First-principles data

Within LDA, the (100) surface of Ga$_{5}$P$_{2}$As$_{3}$ (Imm2) (7.9 Å film) is found to have a valence band maximum below the vacuum level of 5.19 eV.
A sheet of HfSSe (P2/m) (3 layers) was studied in PBE0@PBE, where its valence band maximum below the vacuum level equals 6.55 eV.
The (010) surface of M'-YTaO$_{4}$ (5.5 Å film) was studied in PBE, where its valence band maximum below the vacuum level equals 7.63 eV.
The (11$\bar{2}$0) surface of geikielite (MgTiO$_{3}$) (10.2 Å film) was studied in PBE0, where its valence band maximum below the vacuum level equals 8.28 eV.
Within r2SCAN+D3(BJ), an atomically thin sheet of WMoS$_{2}$Te$_{2}$ (Cm) (2 layers) is found to have a valence band maximum below the vacuum level of 5.14 eV.
The (0001) surface of hexagonal Na3Sb (P63/mmc) (14.3 Å film) was studied in SCAN, where its valence band maximum below the vacuum level equals 2.89 eV. When Na3Sb (P63/mmc) is measured, the ionisation energy is 3.1 eV (film, effective photoemission threshold of photocathode).
A (110)-cut slab of SnSeS (about 8 Å thick ({100} on the underlying cubic axes)) was studied in HSE06@PBE, where its valence band maximum below the vacuum level equals 6.35 eV.
Within PBEsol, the (001) surface of GeSiO$_{4}$ (P2$_{1}$/c) (9.4 Å film) is found to have a valence band maximum below the vacuum level of 7.21 eV.
An atomically thin sheet of P-AuBr (1 layer) was studied in PBEsol+D3(BJ), where its valence band maximum below the vacuum level equals 5.32 eV.
Within LDA, an atomically thin sheet of 3R-MoSe$_{2}$ (R3m) (3 layers) (remark: doubtful) is found to have a valence band maximum below the vacuum level of 5.27 eV.
Within r2SCAN+rVV10, the (110) surface of 3C-AlN (18.6 Å film) is found to have a valence band maximum below the vacuum level of 5.85 eV. When AlN (P63mc) is measured, the ionisation energy is 9.5 eV (air-exposed epitaxial film, unchanged after sputter and anneal, synchrotron ARUPS).
Within LDA, the (11$\bar{2}$0) surface of calcium gallium aluminum arsenide (CaGaAl$_{2}$As) (P3m1) (4.2 Å film) is found to have a valence band maximum below the vacuum level of 4.44 eV.
The (11$\bar{2}$0) surface of Pb$_{3}$SSe$_{2}$ (P$\bar{3}$m1) (8.7 Å film) was studied in PBEsol, where its valence band maximum below the vacuum level equals 4.67 eV.
Within LDA, an atomically thin sheet of Ti$_{2}$N$_{2}$ClBr (Pmm2) (3 layers) (remark: doubtful) is found to have a valence band maximum below the vacuum level of 5.88 eV.
Within LDA, the (001) surface of TiO$_{2}$(B) (C2/m) (6.3 Å film) is found to have a valence band maximum below the vacuum level of 7.24 eV. Experimentally, TiO2 (P42/mnm) has an ionisation energy of 7.57 eV (single crystal, (001) face, UPS work function plus XPS valence-band edge).
Within LDA, an atomically thin sheet of MnP$_{2}$SnS$_{6}$ (C2) (2 layers) is found to have a valence band maximum below the vacuum level of 5.59 eV.